double perovskite Ca2FeReO6 by DFT-r2SCAN (remark: doubtful) => DOS near EF (about ±0.4 eV) 0.262 states/eV per atom, spin polarization near EF -99.79 %, maximum atom-resolved spin moment 3.884 Bohr magnetons; vs experiment: ordered moment = 4.2 μB (monoclinic double perovskite, low-temperature phase 2, for Fe, 2 K, neutron powder diffraction)
PtPd3Ga4 [R3, #146] by DFT (LDA) => DOS near EF (about ±0.4 eV) 0.265 states/eV per atom
LaCuPdSb2 [P4/nmm, #129] by HISS => DOS near EF (about ±0.4 eV) 0.311 states/eV per atom
La2Ni4InGa3 [P-4m2, #115] by DFT-r2SCAN => DOS near EF (about ±0.4 eV) 0.726 states/eV per atom
Ba3Ta2TiO9 [P-3m1, #164] by DFT-HSE06 => DOS near EF (about ±0.4 eV) 0.207 states/eV per atom, alloy formation enthalpy from the Pm-3m parent compounds BaTiO3 and BaTaO3 -34.71 meV per atom
Rh3InPbS2 [R-3m, #166] by MN15-L => DOS near EF (about ±0.4 eV) 0.313 states/eV per atom
Sb8Se3 [C2/m, #12], S substituting for Se (3-fold site), site fraction 1/9 by r²SCAN+D3(BJ) => DOS near EF (about ±0.4 eV) 0.148 states/eV per atom
Au5AgSb [P4/mmm, #123], neutral Au vacancy defect (10-fold site), 28 atoms/cell by DFT-r2SCAN => DOS near EF (about ±0.4 eV) 0.350 states/eV per atom
Sc7In [Fm-3m, #225] by DFT-HSE06 (remark: doubtful: the average over energy may be far from the value at the Fermi level itself, and can even change the other way) => DOS near EF (about ±0.4 eV) 0.953 states/eV per atom
MgLa12Al3 [P4/mmm], neutral Mg-on-La antisite (site 1 of 5), 32-atom cell by r²SCAN+SOC => DOS near EF (about ±0.4 eV) 1.125 states/eV per atom
SnSb3 [R-3m], Si substituting for Sb, 1 in 24 by DFT-r2SCAN => DOS near EF (about ±0.4 eV) 0.318 states/eV per atom
LiFePb2O6 [R3, #146] by BEEF-vdW => DOS near EF (about ±0.4 eV) 0.324 states/eV per atom, spin polarization near EF -69.66 %, maximum atom-resolved spin moment 1.350 Bohr magnetons
L21 TiCo2Al, Sr substituting for Ti, site fraction 1/8 by rev-vdW-DF2 => DOS near EF (about ±0.4 eV) 0.630 states/eV per atom, spin polarization near EF 27.19 %, total spin magnetic moment of the cell 5.342 Bohr magnetons, maximum atom-resolved spin moment 0.423 Bohr magnetons
La4Ni3Sb8 [P-4m2] by rev-vdW-DF2 => DOS near EF (about ±0.4 eV) 0.580 states/eV per atom
In7N3P3As [Cm, #8], Si substituting for In (site 1 of 7), 14.3% Si substitution by r²SCAN+SOC => DOS near EF (about ±0.4 eV) 0.159 states/eV per atom
Pt4S3Se3Te2 [P1, #1], Ga substituting for Pt (next to 5 S and 1 Se), site fraction 1/8 by DFT-r2SCAN => DOS near EF (about ±0.4 eV) 0.226 states/eV per atom
NbMo3S8, neutral Mo vacancy defect (site 3 of 3) in a sheet, 36 atoms/cell by DFT-r2SCAN => DOS near EF (about ±0.4 eV) 0.374 states/eV per atom
ScAgZn2 [Fm-3m, #225] by AM05 => DOS near EF (about ±0.4 eV) 0.377 states/eV per atom
Ga5AlN2As4 [Cm, #8] by mBEEF => DOS near EF (about ±0.4 eV) 0.025 states/eV per atom
L12 Fe3Ge, Pd substituting for Ge, site fraction 1/8 by BEEF-vdW => DOS near EF (about ±0.4 eV) 0.715 states/eV per atom, spin polarization near EF -40.25 %, maximum atom-resolved spin moment 2.364 Bohr magnetons
La2Rh4CuSn3 [P-4m2, #115] by r²SCAN+SOC => DOS near EF (about ±0.4 eV) 0.577 states/eV per atom
ScRh6Ga5 [C2/m, #12], neutral Sc-on-Rh antisite defect (next to 7 Ga, 6 Rh and 1 Sc), 36 atoms/cell by DFT-PBEsol => DOS near EF (about ±0.4 eV) 0.406 states/eV per atom
Sr2Pt4Zn3Ga [C222], Au substituting for Zn (4-fold site), 1 in 9 by MS-B86bl => DOS near EF (about ±0.4 eV) 0.316 states/eV per atom
Zr2ZnSi [Amm2, #38], neutral Si vacancy defect, 28 atoms/cell by DFT-PBEsol => DOS near EF (about ±0.4 eV) 0.790 states/eV per atom
MnFe3Ni4 [P2/m, #10] by DFT-HSE06 => DOS near EF (about ±0.4 eV) 0.405 states/eV per atom, spin polarization near EF -48.42 %, maximum atom-resolved spin moment 3.790 Bohr magnetons
Ba4Rh2Ag [I-42d] by DFT-PBEsol => DOS near EF (about ±0.4 eV) 0.483 states/eV per atom
Ca5Cu2Cd [Fmmm, #69], Na substituting for Ca (9-fold site), site fraction 1/20 by r²SCAN+SOC => DOS near EF (about ±0.4 eV) 0.635 states/eV per atom
LaPd4B [P6/mmm], neutral Pd vacancy (6-fold site), 36-atom cell by r²SCAN+SOC => DOS near EF (about ±0.4 eV) 0.385 states/eV per atom
SrMgPtGa2 [C2] by r²SCAN+D3(BJ)-ATM+SOC => DOS near EF (about ±0.4 eV) 0.463 states/eV per atom
VZn3Ga3 [R-3m, #166], Ni substituting for Zn, site fraction 1/12 by AM05 => DOS near EF (about ±0.4 eV) 0.283 states/eV per atom
CaIrO3 [Cmcm, #63], S substituting for O (4-fold site), site fraction 1/18 by DFT-r2SCAN => DOS near EF (about ±0.4 eV) 0.504 states/eV per atom
Ca2ScPt4Al3 [P-4m2, #115] by DFT-r2SCAN => DOS near EF (about ±0.4 eV) 0.497 states/eV per atom